First-principles data

Na3Si17 (Fd-3m) | LDA | average volume per atom: 19.4 Å³/atom
wurtzite aluminum nitride (P6₃mc) | revTPSS | bulk modulus B0: 201 GPa [expt.: bulk modulus 208 GPa (wurtzite, powder, high-pressure XRD)]
BiTeI (P3m1) | HSE06 | average volume per atom: 41.2 Å³/atom
cubic boron arsenide | SCAN | ΔEf: -0.10 eV/atom
MgB4 (Pnma) | LAK | cell parameter a: 5.558 Å | lattice parameter b: 4.387 Å | c-axis lattice parameter: 7.308 Å [expt.: a = 5.464, b = 4.428, c = 7.472 Å (diffraction, on the paper's own axes)]
CdSc₂S₄ thiospinel | MS2 | average volume per atom: 22.3 Å³/atom
FeAl2O4 (Fd-3m) | vdW-DF-cx | effective isotropic shear modulus μ: 69.8 GPa | polycrystalline elastic modulus E: 187 GPa | effective isotropic Poisson ratio: 0.340 | elastic tensor component C11: 246 GPa | elastic tensor component C12: 170 GPa | elastic tensor component C13: 170 GPa [expt.: shear modulus 84.5 GPa (hercynite, spinel, single crystal, 298 K), Poisson's ratio 0.324 (spinel, 298 K, Hill average from single-crystal constants, ultrasonic pulse), C11 266 GPa (hercynite, spinel, single crystal, 298 K), C12 182.5 GPa (hercynite, spinel, single crystal, 298 K)]
monoclinic Ge1 P4 Rb4 S12 (C2/c) | RPBE | cell parameter a: 13.850 Å | lattice parameter b: 8.763 Å | c-axis lattice parameter: 25.257 Å | lattice angle β: 104.37 degrees
hexagonal Sc5 Sn3 (P6₃/mcm) | HSE06 | ΔEf: -0.75 eV/atom
monoclinic Na2 O12 Se4 Zn3 (C2/c) | rev-vdW-DF2 | ΔEf: -1.28 eV/atom
rock-salt potassium chloride | vdW-DF3-opt2 | average volume per atom: 30.1 Å³/atom [expt.: volume 31.15 Å³/atom (diffraction)]
Nb2AlC MAX phase (P63/mmc) | HSE06 | θ_Debye: 593 K [expt.: Debye temperature 540 K (211 MAX phase, calorimetric)]